DFT results

Ni6In2BiSb in No. 25 was studied in PET-OMat-S (machine-learned potential), where its enthalpy of formation equals -0.03 eV/atom.
Within r²SCAN, HfTiSn2S8 in C2/m (+4.5% shear strain between [100] and [010]) is found to have a mean nearest-neighbour distance of 2.493 Å, a minimum first-shell coordination distance d_min of Hf of 2.528 Å and a longest Hf–X distance (X = first-shell neighbor) of 2.581 Å.
Ga2AlAs3 in P-4m2 (+4.5% biaxial strain in the (110) plane, other dimensions held) was studied in PET-MAD-S 1.6 (machine-learned potential), where its total energy per atom referenced to zero strain equals 39.88 meV per atom and its average in-plane stress (tensile positive) equals 5.696 GPa.
Within GGA-PBEsol, ordered In0.4Al0.6P in No. 44 ((100) in-plane biaxial strain of -1%) is found to have a longest P–X distance (X = first-shell neighbor) of 2.526 Å and a strain component in the direction normal to (100) of 0.711 %.
cubic LaAlO3 in No. 221 (pressure: 2 GPa) was studied in GGA-PBE (remark: doubtful: it includes the strain energy of another functional's geometry), where its enthalpy with the Imma phase taken as zero equals 5.480 meV per atom.
Within GGA-PBE, AuCuSn2 in No. 162 (+2.4% [1-100] uniaxial strain) is found to have an electronic density of states near the Fermi level (within about 0.4 eV) of 0.342 states/eV per atom.
TaGeC2 in No. 186 was studied in PET-MAD-S 1.6 (machine-learned potential), where its mean atomic volume equals 13.2 Å^3/atom.
Within GGA-PBE, ordered Si2.5Ge0.5N4 in No. 6 ((001) in-plane biaxial strain of +4.5%) is found to have an orientationally averaged effective hole mass (harmonic average) of 1.079 m_0, a total energy per atom referenced to zero strain of 55.14 meV per atom and an average in-plane stress (tensile positive) of 17.12 GPa.
Within r2SCAN+D3(BJ), TiSiP2I2 in No. 6 (pressure: 0.5 GPa) is found to have a cell parameter a of 6.385 Å, a unit-cell edge length b of 3.553 Å, a lattice parameter c of 6.775 Å, a calculated density of 4.233 g/cm³ and a mean nearest-neighbour distance of 2.454 Å.
CuTaO3 in No. 167 was studied in SevenNet-l3i5+D3(BJ) (machine-learned potential), where its enthalpy of formation equals -2.00 eV/atom.
BaAl2HfO6 in P4/mmm was studied in GGA-PBEsol, where its enthalpy of formation equals -3.01 eV/atom.
Within HSE, monoclinic ZrO2 in No. 14 is found to have a theoretical minimum direct energy gap of 5.291 eV. Measurements on it find a smallest direct gap of 5.3 eV (monoclinic, electron energy loss spectroscopy).
Within MACE-MPA-0 (machine-learned potential), TiOsAs in P31m (remark: without LO-TO splitting) is found to have a top zone-centre optical mode of 306 cm^-1.
VPtPd2Si4 in Pm was studied in GGA-PBE, where its electronic density of states near the Fermi level (within about 0.2 eV) equals 0.590 states/eV per atom.
Within MACE-MPA-0+D3(BJ) (machine-learned potential), MoWS2Te2 in No. 187 ((0001)-plane biaxial strain: +1.5%, cell clamped out of plane) (remark: without LO-TO splitting) is found to have a top zone-centre optical mode of 398 cm^-1.
Within HSE, Ba2FeNbO6 in No. 38 (antiferromagnetic order between adjacent (100) planes) is found to have a magnetic moment of 0.00 Bohr magnetons per atom.